First-principles data

Task: estimate the HSE06 result for H6OSi2 (space group P2_1, #4).
Answer: theoretical direct band gap 6.49 eV

Q: What does r²SCAN+rVV10 give for CuSe2V (space group I-42d, #122)?
A: The theoretical direct band gap is 0.35 eV.

Q: What does r²SCAN+U give for Cs2BeVF6 (space group Pmc21)?
A: The theoretical direct band gap is 2.92 eV.

Q: What does HSE06 give for α-GeTe (space group R3m, #160)?
A: The theoretical direct band gap is 1.09 eV.

Task: estimate the HSE06 result for AuPSr2 (space group R-3m, #166).
Answer: theoretical direct band gap 0.98 eV

Task: estimate the HSE06 result for Cs2O2SeSn (space group Cmcm, #63).
Answer: theoretical direct band gap 3.16 eV

Q: What does HSE06 give for NiPdPt2S4 (space group Cmmm, #65)?
A: The theoretical direct band gap is 1.23 eV.

Q: What does r²SCAN give for BiCaCs (space group P4/nmm, #129)?
A: The theoretical direct band gap is 1.67 eV.

Task: estimate the HSE06 result for Br2InTl (space group R-3m, #166).
Answer: theoretical direct band gap 2.26 eV

Q: What does r²SCAN give for Cs4PdSn4 (space group P3, #143)?
A: The theoretical direct band gap is 0.38 eV.

Task: estimate the r²SCAN result for Cl6LaRb3 (space group Fm-3m, #225).
Answer: theoretical direct band gap 5.27 eV

Q: What does HSE06 give for B2CaCdO5 (space group P1, #1)?
A: The theoretical direct band gap is 4.92 eV.

Q: What does HSE06 give for HInO2 (space group Pmn2_1, #31)?
A: The theoretical direct band gap is 3.44 eV.
In experiments on it, the optical gap is 3.7 eV (at an unstated temperature, by diffuse reflectance, on a powder).

Q: What does HSE06 give for Ca2PbSnTe4 (space group P4/mmm, #123)?
A: The theoretical direct band gap is 0.79 eV.

Q: What does HSE06 give for Cl3PZn3 (space group Pm, #6)?
A: The theoretical direct band gap is 2.75 eV.

Q: What does HSE06 give for LiAl3P2S2 (space group P-4m2)?
A: The theoretical direct band gap is 2.90 eV.

Task: estimate the HSE06 result for As4IO6Tl (space group P6/mmm, #191).
Answer: theoretical direct band gap 4.25 eV

Q: What does HSE06 give for PbRb (space group C2/c, #15)?
A: The theoretical direct band gap is 0.89 eV.

Task: estimate the HSE06 result for Bi2F6IRb (space group Cmmm, #65).
Answer: theoretical direct band gap 4.61 eV

Q: What does HSE06 give for BiBrCdS2 (space group C2/m, #12)?
A: The theoretical direct band gap is 2.61 eV.

Q: What does HSE06 give for BaSrHf2O6 (space group Imm2)?
A: The theoretical direct band gap is 5.56 eV.

Task: estimate the r²SCAN+rVV10 result for Cs2FeNiO4 (space group Cmc2_1, #36).
Answer: theoretical direct band gap 0.84 eV

Task: estimate the HSE06 result for F2Mg3O3Zn (space group P3m1, #156).
Answer: theoretical direct band gap 5.40 eV

Q: What does r²SCAN+rVV10 give for K2NiF4-type F4Rb2Zn?
A: The theoretical direct band gap is 6.40 eV.